formula, symmetry, case, functional, remark, result, observed
KAgC2, P4/mmm, -0.75% biaxial strain in the (110) plane, LDA, -, strain energy E_s 1.776 meV atom⁻¹; direction-averaged in-plane stress σ_ip (positive for tension) -1.624 GPa, -
Ta₂Ag, I4/mmm, -, LAK, -, volume per atom 18.8 Å³ per atom, -
4Hb-tantalum disulfide, -, -, optB86b-vdW, -, density of states within about 0.4 eV of the Fermi energy 0.522 states/eV per atom, -
CsRhS₂, R3̄m, -, MS2, doubtful: it includes the strain energy of another functional's geometry, heat of formation -0.81 eV per atom, -
Ba₂PbV₆O₁₈, C222, -, MACE-MPA-0 (machine-learned potential), doubtful: the cell and its end members may not have kept one structure, ΔH_mix relative to BaV₂O₆ (C222) and PbV₂O₆ (C222) 0.535 meV atom⁻¹, -
PtS2Cl6, P-1, at 8 GPa, rVV10, -, calculated electronic band gap 1.44 eV, -
WSe₂ (tungsten diselenide), P6₃mc, -, LDA, -, volume per atom 19.9 Å³ per atom, WSe2 (P63/mmc): volume 20.26 Å³/atom (diffraction)
ZnMoO₄ (zinc molybdate), P2/c, "uniaxially strained by +3% along [001], zero transverse strain", HSE06, -, "calculated direct gap E_g,dir 3.771 eV; strain energy E_s 8.192 meV atom⁻¹; uniaxial stress (+ tensile, − compressive) 7.733 GPa", "unstrained ZnMoO4 (wolframite, P2/c): band gap 3.22 eV"
KAuGe₂, P4/mmm, -, HSE06, -, calculated electronic band gap 0.78 eV, -
Ga2SnSi3O11, P1, -, SevenNet-l3i5+D3(BJ) (machine-learned potential), -, volume per atom 13.9 Å³ per atom, -
Nb₂PdNiZn₂In₂, P4̄m2, -, r2SCAN, -, density of states within about 0.2 eV of the Fermi energy 0.778 states/eV per atom, -
Bi₂N, R3̄m, -, rVV10, -, ρ_calc 10.47 g/cm^3; mean nearest-neighbour distance 2.586 Å; a-axis lattice constant 3.535 Å; cell length c 37.98 Å; mean Bi-site bond distance (CN = 3) 2.586 Å, -